Simulation summary

Task: estimate the WC result for ZrTa₃C₄ (space group Pm3̄m).
Answer: mean atomic volume 11.4 A^3/atom

Task: estimate the rVV10 result for HfMn₂S₆ (space group P3̄m1).
Answer: mean atomic volume 19.6 A^3/atom

Q: What does PET-OMat-S (machine-learned potential) give for WTiC₂ (space group P31m)?
A: The mean atomic volume is 11.3 A^3/atom.

Q: What does HISS give for KLiCu2Br4 (space group I222) (-0.5% uniaxial strain along [010])?
A: The mean atomic volume is 28.5 A^3/atom.

Task: estimate the GGA-PBEsol result for CsIn₃Br₄ (space group Cmmm).
Answer: mean atomic volume 37.2 A^3/atom

Q: What does optB88-vdW give for Pd3In (space group Pm-3m) (+2% uniaxial strain along [001])?
A: The mean atomic volume is 16.7 A^3/atom.

Q: What does GGA-PBEsol give for KHSe (space group Ama2)?
A: The mean atomic volume is 34.0 A^3/atom.

Task: estimate the r²SCAN result for InGaAl₄P₆ (space group P3m1).
Answer: mean atomic volume 21.3 A^3/atom

Task: estimate the SOGGA result for SnGe₂ (space group C2/m).
Answer: mean atomic volume 26.2 A^3/atom

Task: estimate the r²SCAN result for RbKSr₂Sb₂ (space group P4mm).
Answer: mean atomic volume 45.2 A^3/atom

Q: What does CHGNet 0.3.0 (machine-learned potential) give for bct silicon (space group I4/mmm) (-0.75% [001] uniaxial strain)?
A: The mean atomic volume is 21.5 A^3/atom.
Measurements on unstrained Si (Fd-3m) find a volume of 20.02 Å³/atom (298 K, diffraction).

Task: estimate the MACE-MPA-0 (machine-learned potential) result for Rb₂AgSb (space group Cmcm).
Answer: mean atomic volume 39.0 A^3/atom